Within r²SCAN, SnMgTe2 in No. 166 (0.5 GPa) is found to have a change in volume of -1.043 %.
Pd3NiPt4Si4 in No. 121 was studied in AM05 (remark: doubtful: it includes the strain energy of another functional's geometry), where its formation energy equals -0.7 eV/atom.
Within r²SCAN, Al2ScSi2 in No. 164 is found to have a formation energy of -0.3 eV/atom.
Ag2Lu in No. 139 was studied in HSE06, where its volume equals 21 Å³/atom.
Al2Ga2AsSb3 in No. 8 was studied in HSE06, where its formation energy equals -0.3 eV/atom.
LiSi2P3 in Imm2 was studied in HSE06, where its volume equals 19 Å³/atom.
Within HSE06, Sn in Cmcm is found to have a volume of 38 Å³/atom. As measured, Sn (I41/amd) has a volume of 27.06 Å³/atom (298 K, diffraction).
Within MS-PBEl, In2Au3AgPd6 in No. 8 is found to have a volume of 16 Å³/atom.
Within r²SCAN, PtZrBa in No. 129 is found to have a density of states within about 0.2 eV of the Fermi level of 0.957 states/eV per atom, a Drude plasma energy (mean over directions) of 3.675 eV, a Drude plasma energy (in the basal plane) of 4.028 eV, a Drude plasma energy (along c) of 2.839 eV, a resistivity times mean free path, ρλ (mean over directions) of 15.34 10⁻¹⁶ Ω m² and a resistivity times mean free path, ρλ (in the basal plane) of 12.87 10⁻¹⁶ Ω m².
Rh2MgSi in No. 123 was studied in optPBE-vdW, where its volume equals 14 Å³/atom.
AlInCuLiTeS3 in No. 1 was studied in HSE06, where its highest zone-centre vibration of the computed cell equals 422.2 cm⁻¹ and its energy of mixing from LiCuInAlTe4 and LiCuInAlS4 in the I-4 structure equals 29.55 meV/atom.
Within LDA, ZnSrNBr in No. 166 is found to have a lowest optical phonon at the zone centre (negative if imaginary) of -38.04 cm⁻¹.
GaZr2Sb3 in No. 115 was studied in HSE06, where its volume equals 22 Å³/atom.
CuAu-I-type MnPt (+0.8% uniaxial strain parallel to [001]) was studied in r²SCAN+rVV10 (remark: doubtful: the run may have ended in a false, metastable or unconverged electronic or spin state), where its density of states within about 0.4 eV of the Fermi level equals 0.345 states/eV per atom and its largest spin moment on one atom equals 4.002 μB. When unstrained MnPt (P4/mmm) is measured, the ordered moment is 4.3 μB (for Mn, atomically ordered).
Within GGA-PBEsol, B5P4Sb in Imm2 is found to have a formation energy of -0.2 eV/atom.
AlGa4P3As2 in No. 160 was studied in GFN1-xTB (tight binding), where its volume equals 23 Å³/atom.
Ag5Ca in No. 216 was studied in r²SCAN, where its phonon-limited resistivity at 300 K equals 13 μΩ cm.
Within r²SCAN, InPd3 in No. 221 is found to have a lattice constant a of 4.006 Å, a density of 11.21 g/cm³ and a mean distance to the nearest neighbour of 2.832 Å.
Within GGA-PBEsol, ZnCu2Ni in No. 225 is found to have a density of states within about 0.2 eV of the Fermi level of 0.432 states/eV per atom, a mean Fermi velocity of 7.354 10⁵ m/s, a Drude plasma energy (mean over directions) of 7.514 eV and a resistivity times mean free path, ρλ (mean over directions) of 6.642 10⁻¹⁶ Ω m².
LaGa2Sb in P4/mmm was studied in rev-vdW-DF2 (remark: doubtful), where its mean Fermi velocity equals 5.686 10⁵ m/s.
Within LDA, Cu4LaSrSi4 in No. 65 is found to have a bulk modulus of 115 GPa.
Within N12-SX, In2Mg3Ca3 in No. 189 (remark: doubtful) is found to have a density of states within about 0.2 eV of the Fermi level of 0.393 states/eV per atom.
Within GGA-PBEsol, W2V3MoCr2 in I4mm is found to have a bulk modulus of 259 GPa.
Cu2Sb in P63/mmc was studied in GGA-PBEsol, where its density of states within about 0.2 eV of the Fermi level equals 0.342 states/eV per atom, its Drude plasma energy (mean over directions) equals 7.584 eV, its Drude plasma energy (in the basal plane) equals 7.545 eV, its Drude plasma energy (along c) equals 7.662 eV, its resistivity times mean free path, ρλ (mean over directions) equals 8.915 10⁻¹⁶ Ω m² and its resistivity times mean free path, ρλ (in the basal plane) equals 8.969 10⁻¹⁶ Ω m².
MgAgCsTe2 in No. 119 was studied in GGA-PBEsol, where its lowest optical phonon at the zone centre (negative if imaginary) equals 44.90 cm⁻¹, its mean electronic relative permittivity equals 6.360, its long-wavelength refractive index (mean over directions) equals 2.522 and its birefringence (extraordinary less ordinary index) equals -0.151.
Pt2PdSi in Fmmm was studied in r²SCAN, where its density of states within about 0.4 eV of the Fermi level equals 0.326 states/eV per atom.
AgHfGe in No. 187 was studied in rev-vdW-DF2, where its formation energy equals -0.2 eV/atom.
GeSi5C2 in No. 25 (+3.6% uniaxial strain parallel to [100]) was studied in LDA, where its density of states within about 0.2 eV of the Fermi level equals 0.102 states/eV per atom, its energy relative to the unstrained cell equals 9.386 meV/atom and its uniaxial stress, positive in tension equals 6.266 GPa.
SbPO5 in No. 129 was studied in GGA-PBEsol (remark: doubtful), where its hole mass (harmonic mean over directions) equals 2.217 m_e.
Within r²SCAN, Cu3Ba2 in No. 166 is found to have a density of 5.384 g/cm³, a mean distance to the nearest neighbour of 2.994 Å, a lattice constant a of 4.438 Å, a lattice constant c of 25.24 Å and a mean distance from the Cu site to its first shell of neighbours of 2.922 Å.
InY2La in No. 123 was studied in r²SCAN, where its density of states within about 0.2 eV of the Fermi level equals 0.966 states/eV per atom, its mean Fermi velocity equals 3.107 10⁵ m/s, its Drude plasma energy (mean over directions) equals 3.537 eV, its Drude plasma energy (in the basal plane) equals 3.766 eV, its Drude plasma energy (along c) equals 3.027 eV and its resistivity times mean free path, ρλ (mean over directions) equals 15.57 10⁻¹⁶ Ω m².
Within AM05, BaB2HfO6 in No. 167 is found to have a mean electron effective mass of 1.08 m_e.